Computed values

* Fe3 La4 O12 in No. 148: r2SCAN+U volume per atom 11.9 Å³/atom
* potassium germanium tribromide in No. 63: r2SCAN+rVV10 volume per atom 29.6 Å³/atom
* Ba1 Lu2 Ni1 O5 in No. 71: r2SCAN+U volume per atom 13.2 Å³/atom; vs lab value: Ba1 Lu2 Ni1 O5 (Pnma): volume 13.13 Å³/atom (diffraction)
* F6 Mg1 Mn1 V1 in No. 102: r2SCAN+U volume per atom 12.2 Å³/atom
* Ag3 K2 P2 Rb1 in No. 166: HSEsol volume per atom 26.4 Å³/atom
* Li2 Sb1 in No. 189: PBE volume per atom 19.7 Å³/atom; vs lab value: Li2 Sb1 (P-62c): volume 19.83 Å³/atom (diffraction)
* barium tritelluride in No. 194: PBE volume per atom 34.0 Å³/atom
* scheelite-type silver(I) perrhenate: PBE volume per atom 15.1 Å³/atom; vs lab value: volume 14.18 Å³/atom (297 K, diffraction)
* Rb2ZrF6 in I4/m: PBE0 volume per atom 23.7 Å³/atom; vs lab value: Rb2ZrF6 (P-3m1): volume 17.60 Å³/atom (diffraction)
* europous oxide in No. 194: r2SCAN+rVV10 volume per atom 16.1 Å³/atom; vs lab value: EuO (Fm-3m): volume 17.01 Å³/atom (diffraction)
* Al1 Ba1 Ge1 H1 in No. 156: PBE volume per atom 21.7 Å³/atom; vs lab value: volume 21.32 Å³/atom (300 K, diffraction)
* CaY3H5 in P4/nmm, no spin: PBE volume per atom 16.4 Å³/atom
* NaCl-type thulium monosulphide: PBE volume per atom 20.0 Å³/atom
* Cs2 Cu2 O4 Pd1 in No. 11: r²SCAN volume per atom 18.9 Å³/atom
* Mo1 Si4 W1 in No. 180: PBE volume per atom 13.6 Å³/atom
* B1 Co1 Fe2 in No. 82: r²SCAN volume per atom 9.7 Å³/atom